Computed values

1. cubic BaCaMn2O6 (Fm-3m): PET-OMat-S (machine-learned potential) (remark: not the ground state) G_VRH 82.25 GPa, Hill-averaged Young's modulus 199.9 GPa, elastic modulus C11 208.2 GPa, elastic modulus C12 71.20 GPa, elastic modulus C44 92.93 GPa, polycrystalline Poisson's ratio ν (Hill average) 0.215
2. trigonal Sn3S2Se (P-3m1), -0.5% [11-20] uniaxial strain: DFT-PBEsol volume 24.5 Å³ per atom
3. hexagonal LaGa2 (P6/mmm), -0.75% biaxial strain parallel to (0001): DFT-PBEsol average DOS within approximately ±0.2 eV of the Fermi level 0.583 states/eV per atom, avg. Fermi velocity vF 4.426 10⁵ m/s, energy relative to the unstrained structure 1.558 meV/atom, average in-plane normal stress (+ tensile, − compressive) -1.402 GPa
4. SnSi7 (R3), at 1.5 GPa: GFN1-xTB (tight binding) wavenumber of the lowest-lying optical phonon at the Brillouin zone centre (negative if imaginary) 63.68 cm-1
5. rhombohedral Ga6AlN3As4 (R3m): DFT-PBE (remark: doubtful: it includes the strain energy of another functional's geometry) ΔEf -0.09 eV/atom
6. orthorhombic Cu2TaNbS6 (Pmc21): PET-OMAD-S (machine-learned potential) (remark: without LO-TO splitting) top zone-centre optical mode 412 cm-1
7. monoclinic GeZrO4 (P21/m), +1% [010] uniaxial strain: DFT-PBEsol electron band mass 1.25 mₑ
8. trigonal magnesium orthosilicate (Mg2SiO4) (P-3m1), +1% [0001] uniaxial strain: rigid-ion Morse (force field) (remark: without LO-TO splitting) top zone-centre optical mode 886 cm-1 [experiment: unstrained Mg2SiO4 (Fd-3m): highest zone-centre phonon 834 cm⁻¹ (Raman)]
9. hexagonal hafnium nitride (HfN) (P63/mmc): DFT-PBE volume 11.6 Å³ per atom [experiment: HfN (Fm-3m): volume 11.53 Å³/atom (diffraction)]
10. grattarolaite (Fe3PO7) (R3m), -1.5% biaxial strain parallel to (0001): DFT-PBE (remark: not the ground state) net magnetization 1.36 μB/atom
11. tetragonal Sr2PbZrO6 (P4/mmm), at p = 4.5 GPa: DFT (LDA) calculated Eg (direct) 1.506 eV
12. cubic ETO (EuTiO3) (Pm-3m): DFT-PBEsol volume 11.7 Å³ per atom [experiment: volume 11.91 Å³/atom (diffraction)]
13. orthorhombic GeSi7 (Amm2), at the lattice parameters of SnSi7: GFN1-xTB (tight binding) calculated VBM–CBM gap 0.27 eV
14. SiGe (P-6m2), -1.5% biaxial strain in the (10-10) plane: PET-OMat-S (machine-learned potential) energy relative to the unstrained structure 5.287 meV/atom, average in-plane normal stress (+ tensile, − compressive) -2.600 GPa
15. cubic SnTiO4 (F-43m): DFT-PBEsol (remark: doubtful) ΔEf -2.18 eV/atom
16. Ga2Al2P3As (Pm), +1.2% biaxial strain in the (100) plane: PET-OMAD-S (machine-learned potential) energy relative to the unstrained structure 3.149 meV/atom, average in-plane normal stress (+ tensile, − compressive) 1.970 GPa
17. tetragonal WSiAs (P4/nmm): DFT-r2SCAN average DOS within approximately ±0.2 eV of the Fermi level 0.474 states/eV per atom, G_VRH 86.20 GPa, Hill-averaged Young's modulus 222.6 GPa, elastic modulus C11 247.0 GPa, elastic modulus C12 154.2 GPa, elastic modulus C13 127.1 GPa
18. trigonal HfSiC2 (P3m1): PET-OMat-S+D3(BJ) (machine-learned potential) (remark: without LO-TO splitting) top zone-centre optical mode 863 cm-1
19. hexagonal lithium iodide (LiI) (P63mc): DFT-PBEsol volume 31.8 Å³ per atom [experiment: LiI (Fm-3m): volume 27.00 Å³/atom (diffraction)]
20. AlB2-type hafnium diboride: DFT-r2SCAN average DOS within approximately ±0.2 eV of the Fermi level 0.097 states/eV per atom
21. SrZrO3 (Pm-3m), at 5 GPa: PET-MAD-S 1.6 (machine-learned potential) volume 13.8 Å³ per atom [experiment: SrZrO3 (Pnma) at ambient pressure: volume 13.79 Å³/atom (diffraction)]
22. monoclinic cadmium pyroantimonate (Cd2Sb2O7) (C2/m): DFT-PBE bulk modulus B0 76 GPa
23. tetragonal Ge3Si (P-4m2), -2% biaxial strain parallel to (100): DFT-PBEsol (remark: without LO-TO splitting) top zone-centre optical mode 410 cm-1
24. orthorhombic CsGeClI2 (Pmmm): PET-OMAD-S (machine-learned potential) (remark: without LO-TO splitting) top zone-centre optical mode 144 cm-1